MACE-MPA-0 (machine-learned potential) predicts that TlGaTe2 (thallium gallium telluride) in I4/mcm, No. 140 (remark: without LO-TO splitting) has a top zone-centre optical mode of 205 cm-1. PET-MAD-S 1.6 (machine-learned potential) predicts that InTiCN in R3m (remark: without LO-TO splitting) has a top zone-centre optical mode of 659 cm-1. PBEsol gives rhombohedral antimony (+2.4% biaxial strain in the (0001) plane) (remark: without LO-TO splitting) a top zone-centre optical mode of 128 cm-1. When unstrained Sb (R-3m) is measured, the highest zone-centre phonon is 150.8 cm⁻¹ (single crystal, 290 K, femtosecond pump-probe reflectivity). LDA predicts that LaLuO3 (lanthanum lutetium oxide) in P3m1, No. 156 (remark: without LO-TO splitting) has a top zone-centre optical mode of 542 cm-1. rev-vdW-DF2 predicts that AlPS4 (aluminum thiophosphate) in P-42c, No. 112 (+2% biaxial strain in the (001) plane) (remark: without LO-TO splitting) has a top zone-centre optical mode of 559 cm-1. PBEsol gives ordered Sc0.75In0.25N in C2/m, No. 12 (remark: without LO-TO splitting) a top zone-centre optical mode of 607 cm-1. PBE predicts that ordered Sn0.25Si0.25Ge0.5 in P-4m2, No. 115 (-1% uniaxial strain along [100]) (remark: without LO-TO splitting) has a top zone-centre optical mode of 354 cm-1. PET-OMat-S (machine-learned potential) predicts that LiScSTe in Pmm2 (remark: without LO-TO splitting) has a top zone-centre optical mode of 390 cm-1.